Simulation summary

formula, symmetry, case, method, remark, heat of formation [eV per atom], expt.
La2YLuO6, "P3m1, #156", -, MACE-MPA-0 (machine-learned potential), -, -3.6, -
zinc blende AlSb, -, -, MS2, doubtful: it includes the strain energy of another functional's geometry, -0.2, "formation enthalpy = -50.4 kJ/mol (298 K, tabulated standard enthalpy)"
α-ZrSi, -, -, DFT (PBEsol), doubtful: it includes the strain energy of another functional's geometry, -1.0, "formation enthalpy = -37 kcal/mol (FeB type, 298 K)"
BaNi2P2, "I4/mmm, #139", -, DFT (PBE), -, -0.8, -
TiAl, "P-6m2, #187", -, PET-OMAD-S (machine-learned potential), -, -0.2, TiAl (P4/mmm): formation enthalpy = -75 kJ/mol (298 K)
PdNiSi2, "P21, #4", -, DFT (PBE), doubtful: it includes the strain energy of another functional's geometry, -0.3, -
Fe2GeSi, "P21, #4", -, SevenNet-0 (machine-learned potential), -, -0.4, -
Cs5KTe2H2, I4/mmm, -, DFT (PBEsol), -, -0.7, -
MgPd3N3F3, Pm, -, DFT (PBEsol), doubtful: it includes the strain energy of another functional's geometry, -0.4, -
shandite Co3Sn2S2, -, -, DFT (PBEsol), -, -0.5, -
Sn4S5Se3, "Cm, #8", -, PET-OMAD-S (machine-learned potential), doubtful: it includes the strain energy of another functional's geometry, -0.4, -
NaLaZn3CdP4, Pm, -, DFT (LDA), doubtful: it includes the strain energy of another functional's geometry, -0.5, -
Co3Ag, "I4/mmm, #139", -, DFT (PBE), -, 0.4, -
ScInN2, R-3m, -, DFT (r2SCAN), -, -1.0, -
WAs, "P63mc, #186", -, DFT (PBE), -, 0.5, -
W3Au5, "Im-3m, #229", -, DFT (PBE), -, 0.7, -
HfMoSi, Pnma, -, DFT (PBE), doubtful: it includes the strain energy of another functional's geometry, -0.7, -
CdHgSSe, "P3m1, #156", -, PET-OMAD-S (machine-learned potential), -, -0.4, -
Cs2SnI6 double perovskite, -, -, LAK, doubtful: it includes the strain energy of another functional's geometry, -1.2, -
Nb8As7P, "P1, #1", -, PET-OMAD-S (machine-learned potential), -, -0.8, -
Sn2SeTe, R-3m, -, DFT (PBEsol), -, -0.4, -
Be6TeSe5, "Cm, #8", -, DFT (LDA), -, -0.7, -
Janus PtSSe, "P3m1, #156", "two-dimensional (2D) nanosheet, number of layers: 1", MS2, doubtful: it includes the strain energy of another functional's geometry, -0.3, -
CoCu2, "P-3m1, #164", -, MACE-MPA-0 (machine-learned potential), -, 0.1, -
SnBiSbTe4, "R3m, #160", "two-dimensional (2D) nanosheet, number of layers: 1", vdW-DF-cx, -, -0.2, -
In2AlAsSb2, Imm2, -, DFT (PBEsol), doubtful: it includes the strain energy of another functional's geometry, -0.1, -
Zr5GaSn3, "P63/mcm, #193", -, PET-MAD-S 1.6 (machine-learned potential), -, -0.7, -
PdNiGaAl, "P4mm, #99", -, DFT (PBE), doubtful: it includes the strain energy of another functional's geometry, -0.6, -
BaSnS2, P21/c, -, DFT (r2SCAN), -, -1.5, -
Na4Ag4SeSTe2, "I4mm, #107", -, PET-MAD-S 1.6 (machine-learned potential), -, -0.7, -
WS2, "P63/mmc, #194", "two-dimensional (2D) nanosheet, number of layers: 1", rev-vdW-DF2, doubtful: it includes the strain energy of another functional's geometry, -0.9, -
Al4TaNb3Te16, -, two-dimensional (2D) nanosheet, PET-MAD-S 1.6 (machine-learned potential), -, -0.4, -